Simulation summary

At the r2SCAN meta-GGA level, Zn$_{3}$Sc$_{2}$N$_{4}$ (P6$_{3}$/mmc) shows a volume of 11 Å³/atom. According to r2SCAN+rVV10, the (11$\bar{2}$0) surface plane of Te$_{2}$Se (P6$_{3}$mc) has a surface energy of 0.3 J/m2. According to r2SCAN meta-GGA, the (12$\bar{1}$) surface plane of ScInAl$_{2}$O$_{6}$ (P2$_{1}$/m) has a surface energy of 1.5 J/m2. At the r2SCAN+rVV10 level, KBa$_{2}$PCl$_{2}$ (P6$_{3}$mc) shows a bulk modulus of 26 GPa. At the HSE06 hybrid DFT level, DyYGaAlO$_{6}$ (P$\bar{1}$) (remark: 4f levels left out) shows a theoretical least direct gap of 6.88 eV and a theoretical band gap with spin-orbit coupling of 6.86 eV. At the r2SCAN meta-GGA level, Au$_{2}$AsP$_{2}$ (C2/m) shows an energy of the cheapest swap of two unlike atoms of 2.24 eV. According to HSE06 hybrid DFT, BaMg$_{3}$Al$_{2}$Ge$_{2}$O$_{10}$Cl$_{2}$ (C2) (carriers: electrons) has a least vertical distance from the electrons' band to the next, near its edge, in HSE06, up to 5 eV of 1.45 eV. According to r2SCAN meta-GGA, Sr$_{2}$IrGa (Amm2) has a theoretical band gap of 0.0 eV. According to r2SCAN meta-GGA, Be2Sc2Al4O11 (C2/c) has a formation energy of -3.3 eV/atom. At the r2SCAN meta-GGA level, ordered TiGe$_{0.5}$Si$_{1.5}$ (Amm2) shows a bulk modulus of 130 GPa. According to HSE06 hybrid DFT, MoSeS (P$\bar{6}$m2) has a theoretical least direct gap of 1.00 eV and a theoretical band gap with spin-orbit coupling of 0.85 eV. As measured, MoSeS (P3m1) has an optical gap of 1.78 eV (film, 1 layer, 0 K, photoluminescence of the neutral exciton). According to r2SCAN+rVV10, Sc$_{5}$Tl$_{2}$B$_{8}$ (R$\bar{3}$m) has a magnetic moment of 0.0 μB/atom. At the r2SCANh level, CdUO4 (P21/c) shows a magnetic moment of 0.0 μB/atom. According to r2SCAN meta-GGA, BeSc2S4 (Pnma) has a volume of 20 Å³/atom. At the HSE06 hybrid DFT level, Ta$_{2}$Te$_{3}$ (P6$_{3}$/mmc) shows a theoretical band gap of 0.0 eV. At the HSE06 hybrid DFT level, B$_{4}$As$_{4}$S$_{7}$ (P$\bar{1}$) shows a theoretical least direct gap of 2.98 eV.